DFT results

| crystal | space group | case | functional | result | measured |
|---|---|---|---|---|---|
| orthorhombic ordered PdGe₀.₅Si₀.₅ | Pmm2 | - | MACE-MPA-0 (machine-learned potential) | shear modulus (VRH average) 41.46 GPa; polycrystalline Young's modulus (Hill) 111.8 GPa; second-order elastic constant C11 137.3 GPa; second-order elastic constant C12 112.5 GPa; second-order elastic constant C13 93.30 GPa; second-order elastic constant C33 259.5 GPa | - |
| B1 BaO | - | - | DFT-LDA | shear modulus (VRH average) 40.68 GPa; polycrystalline Young's modulus (Hill) 105.4 GPa; second-order elastic constant C11 155.8 GPa; second-order elastic constant C12 51.28 GPa; second-order elastic constant C44 34.37 GPa; frequency of the highest optical mode at Γ in the computed cell 168.1 cm-1 | shear modulus = 36.7 GPa (rock salt, 280 K, adiabatic, Hill average of single-crystal constants, ultrasonic pulse), C11 = 126 GPa, C12 = 48.1 GPa (single crystal, 293 K, ultrasonic), C44 = 34.4 GPa (rocksalt) |
| trigonal NbSiC₂ | P3m1 | - | PET-OMat-S (machine-learned potential) | shear modulus (VRH average) 75.62 GPa; polycrystalline Young's modulus (Hill) 199.6 GPa; second-order elastic constant C11 332.8 GPa; second-order elastic constant C12 126.1 GPa; second-order elastic constant C13 86.70 GPa; second-order elastic constant C33 397.1 GPa | - |
| rhombohedral ordered Mg₀.₅Cd₀.₅Se | R3m | - | GGA-PBEsol | shear modulus (VRH average) 15.10 GPa; polycrystalline Young's modulus (Hill) 41.16 GPa; second-order elastic constant C11 75.75 GPa; second-order elastic constant C12 40.37 GPa; second-order elastic constant C13 34.82 GPa | - |
| tetragonal ZnHg₂Te₃ | I4̄m2 | - | Stillinger-Weber (force field) | shear modulus (VRH average) 15.85 GPa; polycrystalline Young's modulus (Hill) 42.62 GPa; second-order elastic constant C11 72.33 GPa; second-order elastic constant C12 29.73 GPa; second-order elastic constant C13 36.44 GPa; second-order elastic constant C33 61.07 GPa | - |
| tetragonal HgH₂ | P4₂/mnm | - | GGA-PBEsol | shear modulus (VRH average) 6.73 GPa; polycrystalline Young's modulus (Hill) 17.45 GPa; second-order elastic constant C11 17.87 GPa; second-order elastic constant C12 13.75 GPa; second-order elastic constant C13 10.28 GPa | - |
| orthorhombic ordered KMgSb₀.₅P₀.₅ | Imma | - | PET-OMAD-S (machine-learned potential) | shear modulus (VRH average) 16.23 GPa; polycrystalline Young's modulus (Hill) 39.80 GPa; frequency of the highest optical mode at Γ in the computed cell 313.1 cm-1; mixing enthalpy with respect to P4/nmm KMgSb and P4/nmm KMgP 16 meV/atom; polycrystalline Poisson's ratio ν (Hill average) 0.226; polycrystalline longitudinal elastic wave velocity v_l 4.082 km/s | - |
| tetragonal BeLiSb | P4/nmm | - | PET-OMat-S (machine-learned potential) | shear modulus (VRH average) 18.26 GPa; polycrystalline Young's modulus (Hill) 47.21 GPa; second-order elastic constant C11 93.22 GPa; second-order elastic constant C12 15.72 GPa; second-order elastic constant C13 19.36 GPa; second-order elastic constant C33 54.99 GPa | - |
| trigonal SnGaCaH | P3m1 | - | PET-OMAD-S (machine-learned potential) | shear modulus (VRH average) 25.58 GPa; polycrystalline Young's modulus (Hill) 64.62 GPa; second-order elastic constant C11 99.42 GPa; second-order elastic constant C12 36.12 GPa; second-order elastic constant C13 28.42 GPa; second-order elastic constant C33 50.31 GPa | - |
| cubic Bi₃Sc₄Sb | Pm3̄m | - | GGA-PBEsol | shear modulus (VRH average) 33.18 GPa; polycrystalline Young's modulus (Hill) 85.18 GPa; frequency of the highest optical mode at Γ in the computed cell 202.2 cm-1; mixing enthalpy with respect to Fm3̄m ScSb and Fm3̄m ScBi 3.900 meV/atom; polycrystalline Poisson's ratio ν (Hill average) 0.283; polycrystalline longitudinal elastic wave velocity v_l 3.834 km/s | - |
| 4H-Ge | P63/mmc | started as P63/mmc | PET-OMAD-S (machine-learned potential) | shear modulus (VRH average) 40.67 GPa; polycrystalline Young's modulus (Hill) 100.2 GPa; second-order elastic constant C11 119.0 GPa; second-order elastic constant C12 37.38 GPa; second-order elastic constant C13 29.36 GPa; second-order elastic constant C33 131.1 GPa | Ge (Fd-3m): Young's modulus = 133 GPa (polycrystal, 298 K); Ge (diamond, Fd-3m): shear modulus = 56.6 GPa (isotropic polycrystal average) |
| defect chalcopyrite Ga₂ZnSe₄ | - | - | GGA-PBEsol | shear modulus (VRH average) 26.30 GPa; polycrystalline Young's modulus (Hill) 65.50 GPa; second-order elastic constant C11 63.49 GPa; second-order elastic constant C12 30.02 GPa; second-order elastic constant C13 33.05 GPa; second-order elastic constant C33 67.12 GPa | - |
| monoclinic ordered CdSe₀.₇₅S₀.₂₅ | Cm | - | GGA-PBEsol | shear modulus (VRH average) 15.18 GPa; polycrystalline Young's modulus (Hill) 41.64 GPa; frequency of the highest optical mode at Γ in the computed cell 259.7 cm-1; mixing enthalpy with respect to P63mc CdSe and P63mc CdS 4.883 meV/atom; polycrystalline Poisson's ratio ν (Hill average) 0.372; polycrystalline longitudinal elastic wave velocity v_l 3.691 km/s | - |
| zincblende HgSe | F4̄3m | - | GGA-PBEsol | shear modulus (VRH average) 14.14 GPa; polycrystalline Young's modulus (Hill) 38.87 GPa; second-order elastic constant C11 61.45 GPa; second-order elastic constant C12 46.86 GPa; second-order elastic constant C44 21.97 GPa; polycrystalline Poisson's ratio ν (Hill average) 0.375 | shear modulus = 14.8 GPa (isotropic average of measured elastic constants), C11 = 59.5 GPa (300 K, 10 MHz ultrasonic pulse-echo), C12 = 43.1 GPa (at 300 K, by pulse-echo sound-velocity measurements), C44 = 23.07 GPa (0 K, 10 MHz ultrasonic pulse-echo), Poisson's ratio = 0.361 (isotropic average of measured elastic constants) |
| cubic RhAg₃ | Pm3̄m | - | PET-OMAD-S (machine-learned potential) | shear modulus (VRH average) 35.30 GPa; polycrystalline Young's modulus (Hill) 97.99 GPa; frequency of the highest optical mode at Γ in the computed cell 198.4 cm-1; enthalpy of mixing ΔH_mix with respect to pure Fm3̄m rhodium and Fm3̄m silver 255.1 meV/atom; polycrystalline Poisson's ratio ν (Hill average) 0.388; polycrystalline longitudinal elastic wave velocity v_l 4.148 km/s | - |
| CuAu-ordered GaAlN2 | P-4m2 | +0.5% biaxial strain in the (001) plane | GGA-PBEsol | shear modulus (VRH average) 111.0 GPa; polycrystalline Young's modulus (Hill) 279.2 GPa; second-order elastic constant C11 377.4 GPa; second-order elastic constant C12 52.11 GPa; second-order elastic constant C13 151.7 GPa | - |